{"compound": "(001)-oriented Fe2 Zn3 surface", "space_group": "I4/mmm, #139", "method": "r²SCAN", "work function [eV]": 4.3}
{"compound": "Sr2GaSbS5", "space_group": "Pnma", "method": "r2SCAN+rVV10", "shear modulus [GPa]": 22, "Young's modulus [GPa]": 55.3}
{"compound": "Sr4Ti3Nb2O15", "space_group": "R-3m", "method": "HSE", "formation energy [eV per atom]": -3.1}
{"compound": "Ba2PI", "space_group": "R-3m", "method": "r²SCAN", "formation energy [eV per atom]": -1.7}
{"compound": "(001)-oriented Ca1 Lu2 O4 surface", "space_group": "Pnma, #62", "method": "r²SCAN", "ionization energy [eV]": 5.6}
{"compound": "rock-salt YS", "space_group": "Fm-3m", "method": "derived from ABINIT (r2SCAN) and from the RPA on formation and cohesion (on r2SCAN's orbitals)", "disagreement between the RPA's formation energy and the functional's [eV per atom]": 0.022}
{"compound": "HoNiGe", "space_group": "Pnma", "system": "temperature: 1200, phases: crystal", "method": "r²SCAN", "volume of the crystal at 1200 K, by ab initio dynamics [Å³ per atom]": 18.22}
{"compound": "(211)-oriented Ca3 Ge13 Rh4 surface", "space_group": "Pm3̄n, #223", "method": "r²SCAN", "surface energy [J/m²]": 1.0}
{"compound": "Na2 O3 Ru1", "space_group": "C2/m, #12", "method": "r²SCAN", "bulk modulus [GPa]": 107}
{"compound": "aluminum thiophosphate", "space_group": "P4̄2c, #112", "method": "r2SCAN+rVV10", "formation energy [eV per atom]": -0.7}
{"compound": "V₂GaC MAX phase", "method": "r²SCAN", "shear modulus [GPa]": 133, "Young's modulus [GPa]": 322}
{"compound": "Ag3 K2 Rb1 Sb2", "space_group": "R3̄m, #166", "method": "r2SCAN+rVV10", "magnetic moment [μB per atom]": 0.0}
{"compound": "Co3 Sc1 Ti2", "space_group": "P4/mmm, #123", "method": "GGA-PBEsol", "formation energy [eV per atom]": -0.4}
{"compound": "TiNb5C4", "space_group": "R-3m", "method": "r²SCAN", "density [g/cm³]": 7.29, "energy above competing phases [meV/atom]": 1, "cohesive energy [eV/atom]": 7.43, "states at Fermi level [per eV per atom]": 0.35}
{"compound": "Fe3Pd5", "space_group": "Cmmm", "method": "the RPA on formation and cohesion (on r2SCAN's orbitals)", "cohesive energy by the RPA [eV per atom]": 4.05, "formation energy by the RPA [eV per atom]": -0.236}
{"compound": "Co6 Fe1 Ga5", "space_group": "Cmmm, #65", "method": "r²SCAN", "density [g/cm³]": 9.01, "energy above competing phases [meV/atom]": 20, "cohesive energy [eV/atom]": 4.12, "states at Fermi level [per eV per atom]": 0.31}
{"compound": "Al5 P3 Se3", "space_group": "Pmm2, #25", "method": "diffusion Monte Carlo on cohesion (with LDA's fixed nodes, against r2SCAN+rVV10)", "correction by diffusion Monte Carlo to the cohesive energy [eV per atom]": -0.14}
{"compound": "Fe3Pt", "space_group": "Fm-3m", "method": "r²SCAN", "largest atomic moment [μB]": 3.15, "magnetisation [T]": 2.11, "size of the spin polarisation at Fermi level [%]": 54, "lead of parallel spins over the best other order [meV per magnetic atom]": 193, "lab value": "Fe0.75Pt0.25 (Pm-3m): saturation moment per atom = 2.15 μB; Fe3Pt (Cu3Au type, Pm-3m): ordered moment = 2.7 μB (for Fe, 4.2 K, atomically ordered)"}
{"compound": "ZnRh2O4", "space_group": "Fd-3m", "method": "evGW0 from r2SCAN", "least direct gap by evGW0 [eV]": 2.56, "lab value": "optical gap = 2.1 eV (absorption onset, p-type)"}
{"compound": "Ag2 Ca1 S4 Sn1", "space_group": "P4̄2m, #111", "method": "r²SCAN", "density [g/cm³]": 4.05, "energy above competing phases [meV/atom]": 72, "cohesive energy [eV/atom]": 3.65}
{"compound": "Ir1 O1 Ti3", "space_group": "Cmcm, #63", "method": "a learned potential, quasi-harmonic to first order, on a structure that the potential relaxed and DFT didn't", "mean linear thermal expansion at 300 K by a learned potential [10⁻⁶/K]": 7.4, "mean linear thermal expansion from 300 to 1000 K by a learned potential [10⁻⁶/K]": 8.2, "mean Grüneisen parameter at 300 K by a learned potential": 1.66, "thermal pressure coefficient at 300 K by a learned potential [MPa/K]": 4.44, "thermal expansion along a at 300 K by a learned potential [10⁻⁶/K]": 7.0, "thermal expansion along b at 300 K by a learned potential [10⁻⁶/K]": 7.1}
{"compound": "Cl1 Cr1 Te1", "space_group": "P3m1, #156", "method": "r2SCAN+rVV10", "remark": "the magnetic order is undecided", "magnetic moment [μB per atom]": 1.0}
{"compound": "Ba1 Gd1 Ge2 Zn2", "space_group": "P6₃/mmc, #194", "method": "r²SCAN", "mean linear thermal expansion at 300 K in the full quasi-harmonic approximation by r2SCAN [10⁻⁶/K]": 13.5, "share of the positive part of the expansion at 300 K that modes with a negative Grüneisen parameter cancel, by r2SCAN [%]": 0.00}
{"compound": "Cu3 Ni4 O12 Sc1", "space_group": "Im3̄, #204", "method": "r2SCAN+DMFT at 600 K, paramagnetic", "largest instantaneous local moment along one axis by DMFT [μB]": 1.27, "paramagnet's largest lasting local moment along one axis by DMFT [μB]": 0.35, "paramagnet's gap by DMFT [eV]": 0.0}